Calculated properties

| crystal | symmetry | theory | result | measured |
|---|---|---|---|---|
| Na$_5$CuO$_2$S | P4/mmm | r2SCAN+rVV10 | formation energy -1.27 eV/atom | - |
| YBr$_3$ | R$\bar{3}$ | hybrid DFT (HSE06) | calculated band gap 4.96 eV | - |
| Ir$_3$HgB$_2$ | P6/mmm | DFT (r2SCAN) | volume 13.2 Å³/atom | - |
| C14 ScFe$_2$ | - | DFT-PBE | density 6.19 g/cm³; energy above competing phases 21 meV/atom; cohesive energy 4.91 eV/atom; states at Fermi level 0.74 per eV per atom | - |
| YAg$_2$BiSe$_4$ | R$\bar{3}$m | r2SCAN+rVV10 | bulk modulus 66 GPa; shear modulus 21 GPa; Young's modulus 58 GPa | - |
| BaI$_2$ | P4/nmm | vdW-DF-cx | volume 42.0 Å³/atom | BaI2 (Pnma): volume 42.18 Å³/atom (diffraction) |
| CsCrSe$_2$ | R$\bar{3}$m | r2SCAN+rVV10 | bulk modulus 50 GPa | - |
| Ti$_8$O$_{11}$ | P1 | r2SCAN+U | formation energy -2.99 eV/atom | - |